1. Y4AlBi5 (I4/m, no. 87): PET-OMAD-S (machine-learned potential) bulk modulus 55 GPa
2. HfS3 (P21/m): SCAN0 calculated band gap 2.84 eV; vs experiment: band gap = 2.45 eV (monoclinic P2_1/m, single crystal, UV-VIS absorption)
3. MoCrIr6 (P4/mmm), -3% uniaxial strain along [100]: PBEsol net moment 0.22 μB/atom
4. Rh6PdCu (C2/m), +0.75% biaxial strain in the (001) plane: r2SCAN longest distance from Pd to its first shell of neighbours 2.715 Å, strain normal to the (001) plane -0.662 %
5. 2H-tantalum disulfide (P63/mmc, no. 194), biaxial ε_∥ = -0.5%, (0001) plane: LDA density of states within about 0.2 eV of the Fermi level 0.759 states/eV per atom, energy relative to the unstrained cell 0.850 meV/atom, mean in-plane stress, positive in tension -1.435 GPa
6. Ag2Cu3CoSn2 (Pm, no. 6), at 4 GPa: r2SCAN lattice constant a 4.615 Å, lattice constant b 4.386 Å, lattice constant c 5.876 Å, density 9.811 g/cm³, mean distance to the nearest neighbour 2.625 Å, shortest distance from Ag to its first shell of neighbours 2.628 Å
7. YGa2AlN4 (I-4, no. 82): SevenNet-l3i5 (machine-learned potential) lowest optical phonon at the zone centre (negative if imaginary) 167.8 cm⁻¹
8. Ge4Si3 (R3m, no. 160): LDA calculated band gap 0.42 eV
9. BaCa2Sn (Cmcm, no. 63): AM05 elastic Debye temperature 192.6 K
10. ordered InP0.25As0.25Sb0.5 (Aem2, no. 39): r2SCAN longest distance from As to its first shell of neighbours 2.666 Å
11. C18Br6 (Fdd2), at 1.5 GPa: vdW-DF2 volume 18.7 Å³/atom; vs experiment: C18Br6 (Fdd2) at ambient pressure: volume = 19.28 Å³/atom (150 K, diffraction)
12. hafnium oxide (Pbcn, no. 60), +1.5% uniaxial deformation along [001]: SevenNet-0 (machine-learned potential) volume 12.5 Å³/atom; vs experiment: unstrained HfO2 (P21/c): volume = 11.53 Å³/atom (diffraction)
13. LiScHf2O6 (R3), on the lattice of LiScPb2O6: vdW-DF (remark: doubtful) hole mass (harmonic mean over directions) 3.238 m_e
14. ZrAgGe2 (P4/nmm): HSE03 volume 18.0 Å³/atom
15. MgTaRu2 (P4/mmm, no. 123): HSE06 calculated band gap 0.00 eV
16. FeCoPd4Ni10 (C2/m, no. 12), +1% uniaxial deformation along [010]: HSE03 net moment 0.92 μB/atom
17. Ge7C (Pmm2, no. 25): optB88-vdW density of states within about 0.2 eV of the Fermi level 0.066 states/eV per atom
18. Cs2CaCd2S4 (C2/m, no. 12): PET-OMAD-S (machine-learned potential) (remark: without LO-TO splitting) top optical phonon 291 cm-1
19. ZrPd2In (P4/mmm): PBEsol+DMFT largest lasting moment of a d shell in the paramagnet 0.021 μB, largest instantaneous moment of a d shell 0.768 μB, mass enhancement of the quasiparticles 1.012
20. TiCo7 (Fm-3m): MEAM (force field) bulk modulus 192 GPa
21. Ba2Ni2Pd2Sb3 (I-4m2, no. 119), with the lattice vectors of Ba2Pt2Pd2Sb3: LDA density of states within about 0.2 eV of the Fermi level 0.652 states/eV per atom
22. ordered Mg0.5Zn0.5HfPt2 (R-3m, no. 166): HSE06 calculated band gap 0.00 eV
23. ordered In0.5Al0.5As (P3m1, no. 156), with the lattice vectors of GaAlAs2: r2SCAN0+SOC calculated band gap 2.21 eV
24. Pb2Zn3S5 (R3m, no. 160), at 6 GPa: GW (G0W0 from r2SCAN) calculated band gap 0.99 eV